Compound & Space group & System & Method & Remark & Result & measured \\
\hline
monoclinic MnFe$_2$Co$_2$ & C2/m, #12 & - & MEAM (force field) & without LO-TO splitting & highest phonon wavenumber at q = 0 (without LO–TO splitting) 287 cm^-1 & - \\
KBiAlTaO6 & P4mm & - & PBE & - & cell parameter a 3.962 angstrom; c-axis lattice parameter 7.827 angstrom; volumetric mass density 7.460 g/cm3; average nearest-neighbour interatomic distance 2.082 angstrom; mean nearest-neighbour (NN) distance of potassium for a coordination number of 12 2.839 angstrom & - \\
trigonal ScGe$_2$SbTe$_5$ & P3m1, #156 & neutral O interstitial defect, pure-element reservoirs, 36-atom supercell & LDA & doubtful: it includes the strain energy of another functional's geometry & defect formation enthalpy ΔH$_f$ -2.74 eV & - \\
Hf2CSi & Pmn21 & (100) surface, 8.0 Å film & r2SCAN+rVV10+SOC & - & DOS within ~0.2 eV of E$_F$ 0.489 states/eV per atom & - \\
alpha-cristobalite SiO2 & P41212 & (001) surface, 8.9 Å film & r²SCAN & - & electron affinity χ 4.04 eV & SiO2 (amorphous): electron affinity 0.9 eV (300 K, approximate) \\
monoclinic GeSi$_2$O$_6$ & C2, #5 & Al on the Si site, Al doping level: 25% & HSE06 & - & theoretical largest gap near E$_F$ 4.806 eV; theoretical HOMO-LUMO gap 0.000 eV; net μ$_{spin}$ per cell 1 μB; max. atomic spin moment m$_s$ 0.246 μB & - \\
tetragonal SnGeO$_4$ & P-42$_1$m, #113 & (001) face, thickness t = 12.2 Å & PBEsol & - & average nearest-neighbour interatomic distance 1.936 angstrom; separation of the film's two opposite outermost atomic planes 10.82 angstrom; shortest interatomic distance d$_{min}$ 1.878 angstrom & - \\
trigonal In$_6$P$_3$As$_2$Sb & P3m1, #156 & Te on the As site (site 2 of 2), sublattice concentration 1/6 & PBEsol & - & theoretical HOMO-LUMO gap 0.000 eV & - \\
stannite Cu2CdGeSe4 & I-42m & neutral Ge-on-Cd antisite, 32-atom cell, from the pure elements & r²SCAN & - & defect formation enthalpy ΔH$_f$ 1.93 eV & - \\
Pt & - & (111) face, thickness t = 9.2 Å & EAM (force field) & - & surface energy per unit area 1.44 J m⁻² & Pt (Fm-3m): mean surface energy 2.28 J/m² (at the melting point) \\
monoclinic ZrSnS$_4$ & C2/m, #12 & - & r2SCAN+rVV10 & - & formation energy -1.16 eV atom⁻¹ & - \\
hexagonal CaIn$_2$ & P6$_3$/mmc, #194 & neutral Ca vacancy, supercell size: 36 atoms & PBEsol & - & DOS within ~0.4 eV of E$_F$ 0.221 states/eV per atom & - \\
Hg4ZnTe5 & R3m & (11-20) surface, 6.8 Å film & HSE06 & - & electron affinity χ 3.90 eV & - \\
BiSb3Te6 & Cm & sheet, 1 layer & HSE06 & - & theoretical min. direct gap 1.256 eV & bulk BiSb3Te6 (alloy, R-3m): band gap 0.17 eV (FTIR absorption edge) \\
Hf2ZrSe6 & P-31m & sheet, 2 layers & HSE06@PBE & - & theoretical min. direct gap 2.061 eV & - \\
alpha-MgSO$_4$ & - & neutral Mg antisite on the S site, supercell size: 36 atoms & r²SCAN & doubtful: the run may have ended in a false, metastable or unconverged electronic or spin state & theoretical largest gap near E$_F$ 3.719 eV; theoretical HOMO-LUMO gap 0.629 eV & - \\
baddeleyite-type TaNO & - & (001) face, thickness t = 5.2 Å & PBE & - & theoretical bandgap energy 1.83 eV & bulk TaNO (P21/c): band gap 2.5 eV (approximate value) \\
rhombohedral ScAlN$_2$ & R3m, #160 & neutral Al vacancy, pure-element reservoirs, 28-atom supercell & SCAN & doubtful: it includes the strain energy of another functional's geometry & defect formation enthalpy ΔH$_f$ 8.32 eV & - \\
tetragonal Cu$_2$GaBSe$_4$ & I-4, #82 & (100) face, thickness t = 10.8 Å & PBEsol & - & valence band maximum below the vacuum level 5.31 eV & - \\
tetragonal SrCa$_2$La & P4/mmm, #123 & - & r²SCAN & - & average volume per atom 43.9 Å^3/atom & - \\
ScTaAl2 & Pmn21 & (100) surface, 5.7 Å film & BLYP & doubtful: it includes the strain energy of another functional's geometry & surface energy per unit area 1.06 J m⁻² & - \\
hexagonal WMo$_2$C$_3$ & P-6m2, #187 & neutral H interstitial defect, pure-element reservoirs, 24-atom supercell & LDA & doubtful: it includes the strain energy of another functional's geometry & defect formation enthalpy ΔH$_f$ 0.10 eV & - \\
trigonal TaMoN$_2$ & P-3m1, #164 & neutral Ta antisite on the Mo site, pure-element reservoirs, 36-atom supercell & PBEsol & - & defect formation enthalpy ΔH$_f$ -1.21 eV & - \\
orthorhombic Li$_3$CrO$_4$ & Pmn2$_1$, #31 & - & PBEsol & - & cell parameter a 6.262 angstrom; lattice constant b 5.401 angstrom; c-axis lattice parameter 4.921 angstrom & - \\
Hf3C2N & Immm & - & PBEsol & - & formation energy -1.40 eV atom⁻¹ & - \\
trigonal Cd$_4$Se$_3$Te & P3m1, #156 & Sb on the Cd site (site 2 of 4), sublattice concentration 1/16 & BLYP+D3(BJ) & doubtful: the moment doesn't fit the electron count, so bands are partly filled on this k-mesh & theoretical HOMO-LUMO gap 0.000 eV & - \\
rhombohedral InBP$_2$ & R3m, #160 & (11-20) face, thickness t = 7.3 Å & PBEsol & - & electron affinity χ 4.49 eV & - \\
hexagonal Ti$_{12}$BCSi$_4$ & P-62m, #189 & - & PET-OMat-S (machine-learned potential) & - & θ$_D$ from elastic constants 616.3 K & - \\
tetragonal Y$_5$Ir$_3$ & P4/ncc, #130 & La on the Y site (10-fold site), sublattice concentration 1/20 & LAK & - & DOS within ~0.4 eV of E$_F$ 0.620 states/eV per atom & - \\
Ag & - & (111)-oriented film, ~12 Å thick, outermost Ag replaced by Cu & PBEsol & - & theoretical bandgap energy 0.00 eV & - \\
orthorhombic NiAsP & Pca2$_1$, #29 & (010) face, thickness t = 16.7 Å & LDA & doubtful: it includes the strain energy of another functional's geometry & surface energy per unit area 1.10 J m⁻² & - \\
Hf$_3$ZrS$_2$Se$_4$Te$_2$ & - & 2D sheet & r²SCAN & - & electron affinity χ 4.87 eV & - \\